DFT results

Task: estimate the r2SCAN+rVV10 result for BiSiTe3 in P-31m (at 300 K).
Answer: lattice thermal conductivity along the a axis 3.0 W/mK, b-axis lattice thermal conductivity 3.0 W/mK and lattice thermal conductivity κl in the c direction 0.94 W/mK
Experiment gives BiSiTe3 (R-3) a thermal conductivity of 0.84 W/(m K) (single crystal, 320 K, less the electrons' part).

Task: estimate the r2SCAN+U result for MoF3 in R-3c.
Answer: Mo phonon band center 232 cm-1 and F phonon band center 304 cm-1

Q: What does HSE06 + SOC give for holes in Y6Ca2BaO12 in P-6 (remark: The holes are so heavy that they may hop rather than move in bands, which the calculation assumes)?
A: The maximum S²σ/τ at 300 K is 11 ×10¹⁰ W/(m K² s), the maximum S²σ/τ at 600 K is 16 ×10¹⁰ W/(m K² s) and the maximum S²σ/τ at 900 K is 17 ×10¹⁰ W/(m K² s).

Task: estimate the HSE06 + SOC result for holes in Sr2SnS4 in Ama2.
Answer: maximum S²σ/τ at 300 K 12 ×10¹⁰ W/(m K² s), maximum S²σ/τ at 600 K 19 ×10¹⁰ W/(m K² s) and maximum S²σ/τ at 900 K 23 ×10¹⁰ W/(m K² s)

Q: What does r2SCAN+U give for 8H-MnBaO3 (600 K)?
A: The intragranular κ_lat along the a axis (grain size 100 nm) is 1.7 W/mK, the lattice thermal conductivity along the b axis within a single 100 nm grain is 1.7 W/mK and the κL along c in a single 100 nm grain is 2.7 W/mK.

Task: estimate the r2SCAN meta-GGA result for VTi5C6 in C2/m.
Answer: √⟨u_a²⟩ of Ti at 298 K 0.050 Å, root mean square displacement (RMSD) of Ti along the crystallographic b axis at 298 K 0.050 Å, square root of the c-axis mean-square displacement (MSD) of Ti at 298 K 0.049 Å, √⟨u_a²⟩ of V at 298 K 0.059 Å, root mean square displacement (RMSD) of V along the crystallographic b axis at 298 K 0.059 Å and square root of the c-axis mean-square displacement (MSD) of V at 298 K 0.059 Å

Task: estimate the HSE06 hybrid DFT result for Cr2NiCuO8 in C2/m.
Answer: ε_inf 4.63, optical index n 2.15, birefringence δ 0.188, sub-gap reflectivity R 0.133 and electronic polarizability αe 18.3 Å³ per formula unit

Q: What does r2SCAN meta-GGA give for Al2CuYb in R-3m?
A: The formation energy from the elements is -0.4 eV atom⁻¹.

Q: What does HSE06 + SOC give for Ag2BaGeSe3S in P1?
A: The intrinsic carrier concentration at 600 K is 4.1e+14 cm⁻³ and the intrinsic carrier concentration at 900 K is 3.1e+16 cm⁻³.

Q: What does r2SCAN + SOC give for Zn5TeSe4 in I-4m2?
A: The intrinsic a-axis thermopower at 900 K is -460 μV K⁻¹ and the Seebeck tensor component Scc at 900 K without doping is -815 μV K⁻¹.

Q: What does r2SCAN meta-GGA give for Bi4O3(BO3)2 in P21/c (at 300 K)?
A: The median phonon MFP for thermal transport is 10 nm, the median speed of heat-carrying phonons is 1.8 km/s and the median τph (heat carriers) is 5.9 ps.

Q: What does r2SCAN meta-GGA give for CuZr2Sb3 in P-4m2?
A: The electrical resistivity at 300 K is 40 μΩ-cm.

Task: estimate the r2SCAN+rVV10 result for alpha-Cs2CdI4 in P21/m.
Answer: upper limit of the phonon spectrum 168 cm-1, highest zone-center longitudinal optical phonon frequency 168 cm-1, ⟨ωph⟩ 63 cm-1, ΘD from the first moment of the phonon DOS 121 K, maximum phonon gap 35 cm-1 and zero-point energy (ZPE) 11.8 meV per atom

Task: estimate the r2SCAN meta-GGA result for Pt2AgSe3 in P-3m1 (600 K).
Answer: frequency below which phonons contribute 50% of κL in 100 nm grains 39 cm-1 and frequency below which phonons contribute 90% of κL in 100 nm grains 154 cm-1

Task: estimate the r2SCAN meta-GGA result for TiCo2Ge in Fm-3m.
Answer: pressure coefficient of the highest-frequency mode 2.6 cm-1/GPa, Grüneisen parameter of the highest-frequency mode 1.92, lowest Grüneisen parameter among modes from 50 cm-1 upward 1.84 and modulus of volume elasticity 198 GPa

Q: What does HSE06 + SOC give for holes in Cs3BP2 in C2/c?
A: The S at carrier concentration 1e+18 cm⁻³ and T = 300 K is 719 μV K⁻¹, the S at carrier concentration 1e+19 cm⁻³ and T = 300 K is 520 μV K⁻¹, the S at carrier concentration 1e+20 cm⁻³ and T = 300 K is 323 μV K⁻¹ and the S at carrier concentration 1e+21 cm⁻³ and T = 300 K is 130 μV K⁻¹.

Q: What does HSE06 + SOC give for electrons as charge carriers in Mo3BaO10 in P2_1/c?
A: The S at carrier concentration 1e+18 cm⁻³ and T = 300 K is -622 μV K⁻¹, the S at carrier concentration 1e+19 cm⁻³ and T = 300 K is -424 μV K⁻¹, the S at carrier concentration 1e+20 cm⁻³ and T = 300 K is -235 μV K⁻¹ and the S at carrier concentration 1e+21 cm⁻³ and T = 300 K is -71 μV K⁻¹.

Q: What does HSE06 + SOC give for TlTi2C MAX phase?
A: The intrinsic carrier concentration at 300 K is 9.2e+21 cm⁻³, the intrinsic carrier concentration at 600 K is 9.2e+21 cm⁻³ and the intrinsic carrier concentration at 900 K is 9.2e+21 cm⁻³.

Task: estimate the r2SCAN+rVV10 result for NbOBr2 in C2.
Answer: spontaneous polarisation 20.5 μC/cm2, barrier height for polarisation switching, upper bound 2.1 meV per atom, upper bound on the polar well depth 2.1 meV per atom, upper limit on the intrinsic ferroelectric switching field Esw 1.1 MV/cm and E_nonpolar − E_polar 2.1 meV per atom

Task: estimate the r2SCAN meta-GGA result for CaSiTeO6 in P312 (600 K).
Answer: median group velocity of heat-carrying phonons along the direction of highest thermal conductivity 3.1 km/s and median lifetime of the phonons responsible for heat conduction along the easiest heat-flow direction 4.5 ps

Q: What does HSE06 hybrid DFT give for AlCaAsO in P6_3mc?
A: The ε_inf is 5.68, the optical index n is 2.38, the birefringence δ is 0.389, the sub-gap reflectivity R is 0.167 and the electronic polarizability αe is 10.8 Å³ per formula unit.

Q: What does r2SCAN meta-GGA give for Na3BiO3 in I-43m?
A: The vibrational free energy F_vib at T = 50 K is 47 meV per atom, the vibrational free energy F_vib at T = 100 K is 44 meV per atom, the vibrational free energy F_vib at T = 200 K is 30 meV per atom, the vibrational free energy F_vib at T = 298 K is 8 meV per atom, the vibrational free energy F_vib at T = 600 K is -103 meV per atom and the vibrational free energy F_vib at T = 1000 K is -307 meV per atom.

Q: What does r2SCAN+U and HSE06 give for MgFeCrO4 in P4122?
A: The maximum thickness-shear electromechanical coupling coefficient k² is 0.0 %, the maximum effective transverse piezoelectric stress constant of a clamped thin film is 0.03 C m⁻² and the maximum harvesting FOM (e31,f)²/(ε_0ε_r) is 0.01 GPa.

Q: What does r2SCAN+U and HSE06 give for SrVF5 in C2/c?
A: The strongest IR peak position is 546 cm-1, the integrated intensity of the strongest infrared absorption band is 758 km/mol, the total intensity of the IR-active modes is 2235 km/mol and the highest LO frequency of the IR-active modes is 685 cm-1.